Formula & Symmetry & Case & Functional & Remark & Result & experiment \\
\hline
Sr$_3$MgCdAs$_2$Se$_2$ & R3m, #160 & - & r²SCAN+rVV10 & - & net magnetic moment μ 0.00 Bohr magnetons per atom & - \\
CoTi$_7$N$_8$ (1 0 0) surface & Fm-3m, #225 & - & r2SCAN meta-GGA & - & r2SCAN energy change on adsorption of H$_2$ without dissociation -0.07 eV & - \\
TmZrGa$_4$ & Imm2, #44 & - & r2SCAN meta-GGA & 4f moments left out & net magnetic moment μ 0.00 Bohr magnetons per atom & - \\
Sn3Se4S & C2/m & - & r²SCAN+rVV10 & - & density ρ 4.62 g/cm³; energy relative to competing phases 72 meV per atom; atomization energy per atom 3.40 eV per atom; DOS(E$_F$) 0.25 per eV per atom & - \\
AgAlF$_6$ (01-12) surface & R-3, #148 & atoms: as cut & r²SCAN+rVV10 & - & VBM depth below vacuum (semi-local functional) 10.21 eV; depth of the conduction band minimum below the vacuum level in semilocal DFT 8.85 eV & - \\
NaBaV3O9 & P-6c2 & - & r2SCAN meta-GGA & - & density ρ 3.20 g/cm³; energy relative to competing phases 54 meV per atom; atomization energy per atom 5.70 eV per atom & - \\
RhSn$_4$ & P3$_1$21, #152 & - & r2SCAN meta-GGA & - & shear modulus G 40 GPa; Young's modulus 103 GPa & - \\
SiH & P-3m1 & - & r²SCAN+rVV10 & - & average volume per atom 16.2 Å³/atom & volume = 17.15 Å³/atom (diffraction) \\